- Ca2Co4Si3Ta (P-4m2, #115): SevenNet-0 (machine-learned potential) lowest ω_opt(Γ) (< 0 if imaginary) 73.28 1/cm
- MgPb3Se2Te2 (Cmm2, #35), keeping the MgHg3Se2Te2 lattice: r2SCAN meta-GGA density of states N(E) averaged over approximately E_F ± 0.2 eV 0.185 states/eV per atom
- AgAu6Pt (I4/mmm, #139): MACE-MPA-0 (machine-learned potential) incompressibility 139 GPa
- PbHfS3 (Pnma): GGA-PBEsol cell volume per atom 22.4 A^3/atom [experimental value: volume = 23.40 Å³/atom (diffraction)]